DFT results

Crystal & Symmetry & lab value & Functional & Remark & Result \\
\hline
La₂C₃N₆ & C2/c & - & r²SCAN+rVV10 & - & bulk modulus 86 GPa \\
(001)-oriented Ni₆TiSb surface & P4/mmm & - & the study of adsorption in HSE06+D4 (starting from r²SCAN's structures) & - & adsorption energy of OH by HSE06+D4 -0.81 eV; adsorption energy of Cl by HSE06+D4 -2.39 eV; adsorption energy of Cl less that of OH by HSE06+D4 -1.57 eV \\
(110)-oriented Al₂Te₂Se surface & Imm2 & - & the study of adsorption in HSE06+D4 (starting from r²SCAN+rVV10's structures) & - & adsorption energy of CO by HSE06+D4 -0.73 eV \\
Cd4Se3S & Pmn21 & - & r²SCAN+rVV10 & - & energy of formation -0.74 eV per atom \\
(101̄0)-oriented GaY₂Se surface & P6₃/mmc & - & r²SCAN+rVV10 & - & work function 2.66 eV \\
(041)-oriented PtNi₄Y surface & Cmmm & - & r2SCAN meta-GGA & - & work function 4.02 eV \\
(010)-oriented MgBa₂O₃ surface & C2/c & - & r2SCAN meta-GGA & - & adsorption energy of H2O by the try's functional -1.13 eV \\
(103)-oriented Pd₅CaGe₂ surface & Immm & - & r2SCAN meta-GGA & - & adsorption energy of whole H2S in r2SCAN -0.73 eV \\
TiTe₄ & P4/mcc & - & r²SCAN+rVV10 & - & energy of formation -0.47 eV per atom \\
(001)-oriented CuYOSe surface & P4/nmm & - & r2SCAN meta-GGA & - & surface energy 0.73 J/m² \\
InCu₄Sc & F4̄3m & - & r2SCAN meta-GGA & - & energy of formation -0.30 eV per atom \\
Zn4BeS5 & I-4m2 & - & r2SCAN meta-GGA & - & electronic permittivity by r2SCAN 5.34 \\
Cu₂Zr₄N & Fd3̄m & - & HSE06 hybrid DFT & - & density 7.24 g/cm³; energy above competing phases 7 meV/atom \\
Pd₁₇Se₁₅ & Pm3̄m & - & r2SCAN meta-GGA & - & energy of formation -0.38 eV per atom \\
Ba3BiO & Pm-3m & - & r²SCAN+rVV10 & with most of the surface rearranged & elongation of the equilibrium shape 1; flatness of the equilibrium shape 1; share of the equilibrium shape on its main form of face 57 %; mean surface energy of the equilibrium shape 0.488 J/m²; formation energy of a 5 nm particle -1.632 eV per atom; sphericity of the equilibrium shape 0.97 \\
AlGaAsP & R3m & - & HSE06 hybrid DFT & - & calculated least direct gap 2.07 eV; density 3.88 g/cm³; energy above competing phases 34 meV/atom \\
ErPdSb & F-43m & Young's modulus = 123 GPa (half-Heusler, polycrystal, spark plasma sintered, PEM) & r2SCAN meta-GGA & - & shear modulus 50 GPa; Young's modulus 128 GPa \\
Y₃Ge₂ & P4/mbm & - & r2SCAN meta-GGA & - & density 5.59 g/cm³; energy above competing phases 80 meV/atom; cohesive energy 4.91 eV/atom; states at Fermi level 0.55 per eV per atom \\
(101)-oriented HgMgTe₂ surface & I4̄2d & - & r²SCAN+rVV10 & - & surface energy 0.44 J/m² \\
ZnCd₃O₄ & Pmn2₁ & ZnCd3O4 (alloy, Fm-3m): optical gap = 2.8 eV & HSE06 hybrid DFT & - & calculated least direct gap 1.31 eV; calculated band gap with spin-orbit coupling 1.30 eV \\
(100)-oriented In₈CdCu₇Te₁₆ surface & I4̄ & - & r2SCAN meta-GGA & - & surface energy 0.30 J/m² \\
Zn₂Na₃O₄ & Pnnm & - & r²SCAN+rVV10 & - & volume 12.1 Å³ per atom \\
(111)-oriented fluorite-type RaF₂ surface & - & - & r2SCAN meta-GGA & - & ionization potential 7.34 eV \\
Mn₈Y₇SbTe₈O₄₈ & P1̄ & - & r²SCAN+U & the magnetic order is undecided & largest atomic moment 3.37 μB; magnetisation 0.00 T; lead of parallel spins over the best other order 0.0 meV per magnetic atom \\
YB₃O₆ & Ibam & - & r2SCAN meta-GGA & - & shear modulus 64 GPa; Young's modulus 169 GPa \\
Al₂ZnTe₄ & I4̄ & - & the study of doping limits (r²SCAN+rVV10, against HSE06's band edges) & - & n-type doping limit below the conduction-band bottom 0.58 eV; p-type doping limit above the valence-band top 0.49 eV; higher doping limit 0.58 eV \\
TiAgLiF₆ & P3̄1c & - & HSE06 hybrid DFT & - & calculated band gap 4.02 eV \\
CuBaTe₂ & P4/nmm & - & r²SCANh & - & calculated band gap 0.00 eV \\
Ti5Si4 & Pnma & - & r2SCAN meta-GGA & - & mean energy of a set of vacancies 2.16 eV \\
(101̄)-oriented Nb₅Cr₃Se₂₀ surface & Pm & - & r²SCAN+rVV10 & - & surface energy 0.21 J/m² \\
(001)-oriented RhCaGe surface & P4/nmm & - & r2SCAN meta-GGA & - & adsorption energy of H by r2SCAN -0.20 eV; adsorption energy of CH3 by r2SCAN 0.55 eV; adsorption energy of H less that of CH3 by r2SCAN -0.74 eV \\
V5Si4 & P41212 & - & DFT (PBEsol) & - & density 5.23 g/cm³; energy above competing phases 95 meV/atom; states at Fermi level 0.93 per eV per atom \\